Compound & Space group & System & measured & Functional & Calculated band gap Eg [eV] \\
\hline
(100)-oriented α-PbO2-type GeO₂ surface & - & 8.6 Å slab & bulk GeO2 (amorphous): optical gap 5.63 eV & PBEsol & 1.76 \\
hexagonal MoSi (molybdenum silicide) & P6̄m2, no. 187 & - & - & AM05 & 0.00 \\
monoclinic Mg₂ZnCl₆ (magnesium zinc chloride) & C2/m, no. 12 & two-dimensional structure, layer count 2 & - & LDA & 4.81 \\
monoclinic AgPtNi₂Cd₃Sn₃ & Pm, no. 6 & - & - & AM05 & 0.00 \\
hexagonal BN & P6̄m2, no. 187 & - & optical gap 6.04 eV (deep-UV cryogenic micro-photoluminescence of the exciton) & r²SCAN & 4.88 \\
monoclinic SnPtS₂Se₂ & Pm, no. 6 & two-dimensional structure, layer count 3 & - & HSE06@PBE & 1.28 \\
cubic GeC₇ & P4̄3m, no. 215 & - & - & HSE06 & 3.40 \\
anti-Ruddlesden-Popper Ca₄P₂O & - & - & - & PBE+D3(BJ) & 1.23 \\
MoC & P63/mmc & (10-10) surface, 5.0 Å film & bulk MoC (phase not stated): band gap 0 eV (a metal, no gap) & rVV10 & 0.00 \\
rhombohedral ordered In₀.₅Al₀.₅N & R3m, no. 160 & - & In0.5Al0.5N (alloy, wurtzite, P63mc): optical gap 2.56 eV (film, sputtered on sapphire, degenerate n-type 10^20-10^21 cm-3, Burstein-Moss shifted) & LDA & 0.83 \\
(110)-oriented cubic intermetallic CoCuAl surface & F4̄3m, no. 216 & 7.7 Å slab & - & LDA & 0.00 \\
ilmenite LiNbO₃ & - & - & LiNbO3 (trigonal, R3c): band gap 4.0 eV & GW (G0W0 from PBE) & 5.74 \\
ScInO3 & R-3 & (0001) surface, 9.5 Å film & - & HSE06 & 4.69 \\
rhombohedral MoSeTe & R3m, no. 160 & two-dimensional structure, layer count 3 & - & HSE06@PBE & 0.56 \\
hexagonal RbC₈ (rubidium carbide) & P6/mmm, no. 191 & - & RbC8 (Fddd): band gap 0 eV (a metal, no gap) & PBE & 0.00 \\
orthorhombic ScMgAlO₄ (scandium magnesium aluminum oxide) & Imma, no. 74 & - & - & SCAN & 4.93 \\